First-principles data

Formula & Space group & System & Theory & Volume [Å³ per atom] & observed \\
\hline
Ti10NbV17S48 & C2/m & - & r2SCAN meta-GGA & 18.4 & - \\
KZnP & P63/mmc & - & r2SCAN meta-GGA & 24.1 & volume = 24.48 Å³/atom (diffraction) \\
monoclinic Ti$_{16}$Ni$_{31}$Pt$_{16}$ & Pm & no spin & r2SCAN meta-GGA & 12.8 & - \\
CsSc4FePtTe2 & P4/mmm & - & r2SCAN meta-GGA & 27.2 & - \\